First-principles data

BPS4 [I222], +1.2% biaxial strain in the (001) plane / PBEsol+D3 (remark: without LO-TO splitting) / maximum zone-center phonon frequency (no LO-TO splitting): 735 cm⁻¹
Sn3SeTe2 [P-3m1], -2.25% biaxial strain in the (0001) plane, other dimensions held / DFT-PBE (remark: without LO-TO splitting) / maximum zone-center phonon frequency (no LO-TO splitting): 146 cm⁻¹
chalcopyrite cadmium germanium arsenide / optB88-vdW (remark: without LO-TO splitting) / maximum zone-center phonon frequency (no LO-TO splitting): 240 cm⁻¹; vs experiment: highest zone-centre phonon = 273.7 cm⁻¹ (room-temperature micro-Raman)
NaKH2 [P4/mmm], +4.5% shear strain between [110] and [001] / DFT (LDA) (remark: without LO-TO splitting) / maximum zone-center phonon frequency (no LO-TO splitting): 856 cm⁻¹
YIn2AlN4 [I4/mmm], at 4 GPa / DFT-PBE (remark: without LO-TO splitting) / maximum zone-center phonon frequency (no LO-TO splitting): 592 cm⁻¹
AlGa3N4 [P3m1], +3% biaxial strain in the (0001) plane, other dimensions held / DFT-PBEsol (remark: without LO-TO splitting) / maximum zone-center phonon frequency (no LO-TO splitting): 717 cm⁻¹
Pb2SSe [R-3m] / RPBE (remark: without LO-TO splitting) / maximum zone-center phonon frequency (no LO-TO splitting): 181 cm⁻¹
ferroelectric lithium niobate, at 1.5 GPa / SevenNet-0+D3(BJ) (machine-learned potential) (remark: without LO-TO splitting) / maximum zone-center phonon frequency (no LO-TO splitting): 853 cm⁻¹; vs experiment: LiNbO3 (R-3) at ambient pressure: highest zone-centre phonon = 738 cm⁻¹ (powder, Raman scattering)
AlInPSb [Pmm2], -1% biaxial strain in the (001) plane / PET-OMat-S (machine-learned potential) (remark: without LO-TO splitting) / maximum zone-center phonon frequency (no LO-TO splitting): 361 cm⁻¹
ScFeBi2O6 [P4/mmm] / SevenNet-0 (machine-learned potential) (remark: without LO-TO splitting) / maximum zone-center phonon frequency (no LO-TO splitting): 699 cm⁻¹
HfZr [P-6m2] / DFT-PBEsol (remark: without LO-TO splitting) / maximum zone-center phonon frequency (no LO-TO splitting): 135 cm⁻¹
SnSiO4 [Cmmm], +6.75% shear strain between [001] and [010] / DFT-PBEsol (remark: without LO-TO splitting) / maximum zone-center phonon frequency (no LO-TO splitting): 828 cm⁻¹
SnO2 [P3221] / DFT-PBE (remark: without LO-TO splitting) / maximum zone-center phonon frequency (no LO-TO splitting): 753 cm⁻¹; vs experiment: SnO2 (rutile, P42/mnm): highest zone-centre phonon = 782 cm⁻¹ (single crystal, B2g)
Al3InO6 [R3] / MACE-MPA-0 (machine-learned potential) (remark: without LO-TO splitting) / maximum zone-center phonon frequency (no LO-TO splitting): 692 cm⁻¹
Ba3ZrPb2O9 [P-3m1] / DFT-r2SCAN (remark: without LO-TO splitting) / maximum zone-center phonon frequency (no LO-TO splitting): 749 cm⁻¹
CsCl-type ruthenium aluminide / DFT (LDA) (remark: without LO-TO splitting) / maximum zone-center phonon frequency (no LO-TO splitting): 327 cm⁻¹